Simulation summary

InGaAs2 (space group Aem2) (-0.5% uniaxial strain along [001]) was studied in PET-OMat-S (machine-learned potential), where its volume equals 26.6 Å³ per atom. Within PBE+D3(BJ), Ga3PAs2 (space group I-4m2) is found to have a volume of 22.3 Å³ per atom. Within DFT-PBEsol, LiSbS2 (space group Pmmm) (at 4 GPa) is found to have a volume of 20.3 Å³ per atom. Within r2SCAN+rVV10, SnGeO2 (space group P4/nmm) (+1.6% isotropic strain within the (001) plane) is found to have a volume of 15.7 Å³ per atom. Within DFT-PBE, YAl2N3 (space group P-3m1) is found to have a volume of 10.5 Å³ per atom. Within DFT-PBE, TiRuNbN3 (space group P3m1) is found to have a volume of 10.2 Å³ per atom. Within DFT-PBEsol, KNaGa2Te4 (space group I422) (-1% [110] uniaxial strain) is found to have a volume of 29.2 Å³ per atom. 3C-silicon carbide (space group F-43m) (+2% [110] uniaxial strain) was studied in DFT-PBEsol, where its volume equals 10.5 Å³ per atom. In the lab, unstrained SiC (F-43m) shows a volume of 10.35 Å³/atom (diffraction). Nb3B4 (space group Immm) (-2% isotropic strain within the (001) plane) was studied in DFT-PBE, where its volume equals 10.2 Å³ per atom. When unstrained Nb3B4 (Immm) is measured, the volume is 10.97 Å³/atom (diffraction). Within DFT-PBEsol, MgFeO3 (space group R-3) (-1% uniaxial strain along [0001]) is found to have a volume of 9.4 Å³ per atom. Mg3Zn2CdSe6 (space group P31m) was studied in DFT-PBEsol, where its volume equals 25.2 Å³ per atom. Rb2CsScF6 (space group I4/m) (-1.2% isotropic strain within the (110) plane) was studied in DFT (LDA), where its volume equals 18.4 Å³ per atom. Mo7CrN8 (space group P3m1) (+3.6% isotropic strain within the (0001) plane) was studied in BLYP, where its volume equals 10.9 Å³ per atom. HgZnTe2 (space group P3m1) (P3m1 ordered phase, 33% dissimilar pairs) was studied in DFT-PBE, where its volume equals 33.1 Å³ per atom. Within PET-MAD-S 1.6 (machine-learned potential), NbRu2Pt (space group Fm-3m) is found to have a volume of 15.0 Å³ per atom. Within PET-OMAD-S (machine-learned potential), TaHf4C2N3 (space group R-3m) (+1.6% isotropic strain within the (0001) plane) is found to have a volume of 11.7 Å³ per atom.